Calculated properties

Compound & Symmetry & Case & Method & Result & observed \\
\hline
alpha-magnesium hydride & #136 & - & BLYP & lattice constant a 4.552 angstrom; cell parameter along the c axis 3.002 angstrom & a = 4.503, c = 3.012 Å (α, rutile type) \\
rhombohedral potassium iodate & #160 & - & PBE0 & lattice constant a 6.283 angstrom; cell parameter along the c axis 8.077 angstrom & - \\
Cs2HgSe2 & Pbam & - & AM05 & ΔE$_{f}$ -0.88 eV per atom & - \\
skutterudite cobalt triarsenide & - & - & B3LYP & calculated E$_{g}$ (direct) 0.67 eV & band gap 0.18 eV (skutterudite, polycrystal, hot-pressed, thermal gap from resistivity) \\
rutile GeO2 & P42/mnm & - & r2SCAN0 & lattice constant a 4.370 angstrom; cell parameter along the c axis 2.844 angstrom & a = 4.395, c = 2.852 Å (argutite (tetragonal)) \\
tetragonal TlInSe2 & I4/mcm & - & r2SCAN & bulk modulus 28 GPa & - \\
cubic magnesium silicide & #225 & on the r2SCAN structure & r2SCAN with independent particles and G0W0's gap, at long wavelengths & refraction index 3.56; birefringence δ 0.000 & refractive index 3.65 \\
K2FeGe3Se8 & P21 & - & MS2 & mean atomic volume 29.4 Å³/atom & volume 28.22 Å³/atom (153 K, diffraction) \\
orthorhombic strontium plumbate & #62 & - & HSE06+D3 & mean atomic volume 14.2 Å³/atom & volume 14.54 Å³/atom (diffraction) \\
chalcopyrite zinc silicon phosphide & #122 & - & PBE0 & ε$_{inf}$ 8.68 & electronic permittivity 9.4 (in the basal plane) \\
CsCl-type GdRh & - & - & rVV10 & lattice constant a 3.483 angstrom & a = 3.435 Å (diffraction) \\
Cs2ZnGe3Se8 & P212121 & - & revTPSS & lattice constant a 7.637 angstrom; unit cell dimension b 13.415 angstrom; cell parameter along the c axis 17.775 angstrom & a = 7.576, b = 12.619, c = 17.654 Å (293 K, diffraction, on the paper's own axes) \\
delta-yttrium sulfide & #11 & - & PBE0 & ΔE$_{f}$ -2.34 eV per atom & formation enthalpy -1180 kJ/mol (298 K) \\
MgIn2S4 & Imma & - & HSE06 & lattice constant a 7.664 angstrom; unit cell dimension b 7.568 angstrom; cell parameter along the c axis 10.717 angstrom & - \\
zinc oxide & - & on the r2SCAN structure & DD-r2SCANH with spin-orbit coupling & calculated electronic band gap 3.32 eV & band gap 3.4 eV (0 K) \\
monoclinic Cs$_{2}$SnP$_{2}$Se$_{6}$ & #14 & on the r2SCAN+rVV10 structure & r2SCANh & calculated electronic band gap 2.77 eV & band gap 2.06 eV (monoclinic) \\